Computed values

According to M06-HF, Al2PSb (P1) has a computed band gap of 5.28 eV.

At the HSE level, Pb4SSeTe2 (C2) (remark: doubtful: the cells may differ in a second way, such as a distortion that only some of them made, so their differences needn't come from the stated change) shows a computed band gap of 0.97 eV.

At the GGA-PBEsol level, BaAg2GeSSe3 (Cm) (-0.75% uniaxial strain along [100]) shows a volume of 25.0 Å³/atom.

At the GGA-PBEsol level, PuIr3B2 (P6/mmm) shows a net moment of 0.86 μB/atom.

At the AM05 level, Nb3Ru4Ti (I4/mmm) shows a density of states within about 0.2 eV of the Fermi level of 0.907 states/eV per atom.

At the vdW-DF-C09 level, Rb2CuAuI6 (I4/mmm) shows a volume of 36.8 Å³/atom.

According to HSE, CsGeBiCl6 (P312) (remark: without LO-TO splitting) has a top optical phonon of 246 cm-1.

At the GLLB-SC level, Na2InBiI6 (R3) (+1% (0001) biaxial strain, out-of-plane dimension fixed) shows a computed band gap of 2.85 eV.

At the rSCAN level, Pd2PtCd2Se8 (C2/m) (remark: doubtful: it includes the strain energy of another functional's geometry) shows an energy of formation of -0.36 eV/atom.

At the r²SCAN level, CdPbTeO6 (P312) shows an energy of formation of -1.06 eV/atom.

At the PBEsol+DMFT level, Co5Al4 (I4/mmm) (biaxially strained by -1.5% in the (001) plane) shows a largest lasting moment of a d shell in the paramagnet of 0.372 μB, a largest instantaneous moment of a d shell of 1.420 μB and a mass enhancement of the quasiparticles of 1.663.

According to MACE-MPA-0 (machine-learned potential), WPd5Te (P4/mmm) has a volume of 17.3 Å³/atom.

According to HSEsol, Hf2IrGa3 (R-3m) has a density of states within about 0.2 eV of the Fermi level of 0.363 states/eV per atom.

At the DFT-LDA level, SnZnO2 (P21/m) (remark: doubtful: it includes the strain energy of another functional's geometry) shows an energy of formation of -1.45 eV/atom.

According to HISS, CuInSe2 (R-3m) (biaxially strained by +3% in the (0001) plane) has a volume of 21.1 Å³/atom. As measured, unstrained CuInSe2 (I-42d) has a volume of 24.26 Å³/atom (diffraction).

According to PET-OMat-S (machine-learned potential), Pb3Sn2SSe4 (R3m) (remark: without LO-TO splitting) has a top optical phonon of 194 cm-1.

At the r²SCAN+D3(BJ) level, C6H6BrN (P21/m) shows a volume of 11.0 Å³/atom. As measured, C6H6BrN (P21/m) has a volume of 11.43 Å³/atom (120 K, diffraction).

At the r²SCAN level, AuBiTe (C2/c) (biaxially strained by +1.6% in the (001) plane) shows an energy relative to the unstrained cell of 3.154 meV/atom and a mean in-plane stress, positive in tension of 1.021 GPa.

At the GGA-PBEsol level, Mg7Zn (P-6m2) ([1-100] axis strained uniaxially by +0.5%) shows a lattice constant a of 6.248 Å, a lattice constant c of 5.020 Å, a density of 2.312 g/cm³, a mean distance to the nearest neighbour of 3.068 Å, a shortest distance from Mg to its first shell of neighbours of 3.042 Å and a longest distance from Mg to its first shell of neighbours of 3.196 Å.

At the r²SCAN+rVV10 level, TiSnPtS6 (P3m1) (biaxially strained by -0.8% in the (0001) plane) shows a lattice constant a of 3.518 Å, a lattice constant c of 17.09 Å, a density of 5.023 g/cm³, a mean distance to the nearest neighbour of 2.454 Å, a shortest distance from S to its first shell of neighbours of 2.383 Å and a longest distance from S to its first shell of neighbours of 2.534 Å.

At the SevenNet-l3i5 (machine-learned potential) level, MgCdO2 (Pmmn) (remark: without LO-TO splitting) shows a top optical phonon of 486 cm-1.

According to GGA-PBEsol, Fe3Sn2 (R-3m) (biaxially strained by -3% in the (0001) plane) (remark: doubtful) has an energy relative to the unstrained cell of 30.18 meV/atom.

At the MVS level, Mn2SiSe4 (I-42m) shows a net moment of 0.00 μB/atom.

According to MACE-MPA-0 (machine-learned potential), Ti4AuAsO2 (P-6m2) (remark: doubtful: it relaxed to a cell whose proportions differ from the given one's by over 8%) has an elastic constant C44 of 68.18 GPa, a Poisson's ratio (Hill average) of 0.374, a longitudinal speed of sound in a polycrystal of 5.240 km/s, a transverse speed of sound in a polycrystal of 2.347 km/s and an elastic Debye temperature of 334.2 K.

According to rigid-ion Morse (force field), BaAl2SnO6 (P4/mmm) (at p = 4 GPa) has a volume of 10.5 Å³/atom.

At the HSE06@PBE level, CdZnSnO4 (Pmma) (-3% [001] uniaxial strain, lateral dimensions fixed) shows a computed smallest direct gap of 2.197 eV.

At the AM05 level, PbMnWO6 (P312) (spins up-up-down-down) shows a largest spin moment on one atom of 2.599 μB and an energy relative to the parallel start of -5.641 meV per Mn atom.

At the MACE-MPA-0 (machine-learned potential) level, Sc3SiSe2 (C2/m) (Immm configuration) shows an energy relative to the C2/c order of -1.102 meV/atom.

At the SOGGA11-X level, Fr2NaLiSe2 (P-4m2) (on the lattice of Fr2NaLiTe2) shows a computed band gap of 3.64 eV.

At the SevenNet-l3i5 (machine-learned potential) level, CrPt (Pmma) (-3% biaxial strain in the (001) plane) shows a volume of 13.4 Å³/atom.

At the rev-vdW-DF2 level, Li2RhGa (F-43m) (biaxially strained by -2.4% in the (001) plane) shows a density of states within about 0.2 eV of the Fermi level of 0.332 states/eV per atom, a mean Fermi velocity of 7.546 10⁵ m/s and a mean in-plane stress, positive in tension of -1.878 GPa.

At the PET-OMat-S+D3(BJ) (machine-learned potential) level, La2SnI2 (R-3m) shows a bulk modulus of 20 GPa.